First-principles data

r²SCAN0 gives Na3ScCl6 in R3, rhombohedral (at the lattice parameters of Na3LuCl6) a theoretical direct band gap of 6.930 eV.
r²SCAN+D3(BJ) predicts that C14H6Mn2O6 in P-1 (at 6 GPa) (remark: doubtful) has a hole conductivity effective mass (directional harmonic mean) of 8.758 m_0.
DFT (PBEsol) gives Hf2NbIn in Cmcm, orthorhombic a bulk modulus K of 126 GPa.
HSE06 hybrid DFT predicts that cementite-type Cr3C has a volume of 9 Å³ per atom.
RS-DDH predicts that Cs3SbF6 in R3, rhombohedral has a theoretical direct band gap of 7.667 eV.
As measured, MgTe (P63mc) at ambient pressure has a volume of 33.00 Å³/atom (diffraction). r2SCAN meta-GGA gives magnesium telluride in P63/mmc, hexagonal (at p = 4 GPa) a volume of 29 Å³ per atom.
TPSS gives SrFe2ZrO6 in P4/mmm, tetragonal a DOS within ~0.2 eV of EF of 0.531 states/eV per atom, a spin polarization near EF of -68.03 % and a largest local spin magnetic moment μ_spin of 1.125 μ_B.
SevenNet-0 (machine-learned potential) gives CoRu2Sb in Fm-3m, cubic an E_f of 0.1 eV per atom.
DFT-LDA gives Zr3TiS8 in P-43m, cubic a volume of 19 Å³ per atom.
PET-OMat-S (machine-learned potential) predicts that Co2Fe2PtNi3 in I4mm, tetragonal has an arithmetic mean of the Voigt and Reuss shear moduli of 89.48 GPa, an E_VRH of 230.1 GPa, an elastic constant C11 of 238.9 GPa, an elastic constant C12 of 155.8 GPa, an elastic constant C13 of 137.0 GPa and an elastic constant C33 of 275.3 GPa.
r²SCAN+rVV10 gives GeSc4Se7 in P-3m1, trigonal (under uniaxial strain of +2.25% in the [11-20] direction) a theoretical E_gap of 1.2 eV.
HSE06+D3(BJ) predicts that Ga3Se2S in P3m1 has a theoretical E_gap of 1.8 eV.
In the lab, CsGaTe2 (C2/c) shows a volume of 38.40 Å³/atom (diffraction). HSE06 hybrid DFT predicts that CsGaTe2 in Ama2 has a volume of 48 Å³ per atom.
r2SCAN meta-GGA predicts that CoPt5 in P4/mmm, tetragonal (remark: doubtful) has an E_f of -0.1 eV per atom.
DFT (PBEsol) gives Y4AuCd in P4/mmm, tetragonal a volume of 26 Å³ per atom.
r2SCAN meta-GGA predicts that InAl5PSb5 in P3m1, trigonal has a bulk modulus K of 57 GPa.